We ran r2SCAN meta-GGA on sodium barium bismuth oxide (NaBa4Bi3O11) (I4mm) and found that its mean atomic volume is 16.7 A^3/atom.
We ran r2SCAN+rVV10 on BiAgOS (P4/nmm) and found that its magnetic moment per atom is 0.00 μ_B/atom.
When yttrium scandium nitride (YSc4N5) (I4/mmm) is calculated with r2SCAN meta-GGA, the K_0 is 198 GPa.
When Ti3Fe4Ge (I41/amd) is calculated with DFT (PBE), the mean atomic volume is 12.5 A^3/atom.
When ordered Rb0.5K0.5Te (P-62m) is calculated with HSE06 hybrid DFT, the computed lowest direct bandgap is 1.72 eV.
When barium vanadium oxide (Ba2V5O9) (P4/mmm) is calculated with DFT (PBE), the magnetic moment per atom is 0.00 μ_B/atom.
When CoSr2O3F (Fmm2) is calculated with r2SCAN+U+rVV10, the magnetic moment per atom is 0.00 μ_B/atom.
In the lab, KNbS2 (P63/mmc) shows a volume of 19.65 Å³/atom (diffraction). We ran r2SCAN+rVV10 on KNbS2 (P63/mmc) and found that its mean atomic volume is 19.9 A^3/atom.
When barium thorium bromide (BaThBr6) (Pmma) is calculated with r2SCAN meta-GGA, the magnetic moment per atom is 0.00 μ_B/atom.
When rubidium arsenide (Rb3As) (P6_3/mmc) is calculated with r2SCAN+rVV10, the energy released on O2 uptake is 6.97 eV per molecule and the first-step O2 uptake by mass is 14.5 %.
We ran r2SCAN meta-GGA on intermetallic Sr2Ag2In (P4/mbm) and found that its mean atomic volume is 28.9 A^3/atom.
When barium chromium ruthenium oxide (Ba2CrRuO6) (P6_3mc) (transition: Curie) is calculated with r2SCAN+U fit to orders, Monte Carlo, the Curie point from a fit to magnetic orderings is 562 K.
When magnesium beryllium phosphide (Mg2BeP2) (P-4m2) is calculated with LAK, the computed band gap E_g is 1.45 eV.
When lutetium vanadium cobalt antimonide (LuVCo2Sb2) (R3m) is calculated with DFT-LDA, the magnetic moment per atom is 0.00 μ_B/atom.
We ran r2SCAN meta-GGA on Pt2HfSn (P63/mmc) and found that its calculated density is 15.37 g/cm³, its ΔE vs. competing phases is 47 meV atom⁻¹, its cohesion energy is 6.12 eV/atom and its DOS at the Fermi level is 0.62 per eV per atom.
When zinc molybdenum oxide (Zn2MoO4) (Imm2) is calculated with HSE06 hybrid DFT, the computed lowest direct bandgap is 1.58 eV.
When MoI2Cl (Cmcm) is calculated with r2SCAN+rVV10, the ΔE_f is -0.66 eV/atom.
We ran DFT (PBE) on GdTa4C5 (R-3m) (compare: mixture) and found that its PBE-optimized volume is 12.02 A^3/atom, its ΔE_f (PBE) is -0.534 eV/atom and its largest atom-resolved magnetic moment from GGA-PBE is 6.81 μB.
When calcium chromium oxide (CaCrO2) (P2/c) is calculated with DFT (PBE), the calculated density is 3.99 g/cm³ and the cohesion energy is 5.21 eV/atom.
We ran DFT (PBE) on chalcopyrite SnMgAs2 and found that its magnetic moment per atom is 0.00 μ_B/atom.
When Ga2BaGeS6 (P1) is calculated with r2SCAN+rVV10, the ΔE_f is -1.13 eV/atom.
When distorted infinite-layer FeCaO2 is calculated with r2SCAN+U+rVV10, the maximum on-site magnetic moment is 3.34 μB, the magnetization is 0.00 T and the energy of the lowest non-ferromagnetic order relative to the ferromagnetic state is -98 meV per magnetic atom.
When PbFeU6O16 (Imm2) is calculated with r2SCAN+U+rVV10 (remark: the magnetic order is undecided), the magnetic moment per atom is 0.50 μ_B/atom.
When OsCrLaKO6 (F-43m) is calculated with r2SCAN meta-GGA, the mean atomic volume is 12.0 A^3/atom.
When LiClO4·H2O (P1) is calculated with r2SCAN meta-GGA, the magnetic moment per atom is 0.00 μ_B/atom.
When potassium chromium fluoride (KCr2F6) (I-4m2) is calculated with r2SCAN+U, the calculated density is 3.33 g/cm³ and the ΔE vs. competing phases is 16 meV atom⁻¹.
When cesium sodium chromium oxide (CsNaCrO4) (P3) is calculated with r2SCAN meta-GGA, the ΔE_f is -2.10 eV/atom.
When MoB (I41/amd) is measured, the Young's modulus is 345 GPa (α, 298 K). When α-MoB is calculated with DFT (PBE), the rigidity modulus is 203 GPa and the E is 501 GPa.
When Cs4Li2Pr4Bi5 (P-3m1) is calculated with r2SCAN meta-GGA (remark: 4f moments left out), the maximum on-site magnetic moment is 0.06 μB, the magnetization is 0.01 T, the absolute value of the spin polarization at E_F is 26 % and the energy of the lowest non-ferromagnetic order relative to the ferromagnetic state is 17 meV per magnetic atom.
When silver scandium sulfide (AgScS2) (R3m) (spin polarisation off) is calculated with r2SCAN meta-GGA, the computed lowest direct bandgap is 1.53 eV.
Experimentally, NiAsS (P213) has a volume of 15.28 Å³/atom (diffraction). We ran DFT (PBE) on NiAsS (P2_13) and found that its mean atomic volume is 15.5 A^3/atom.
When Cs2PbFe(CN)6 (R-3) (no spin) is calculated with r2SCAN+rVV10, the mean atomic volume is 19.8 A^3/atom.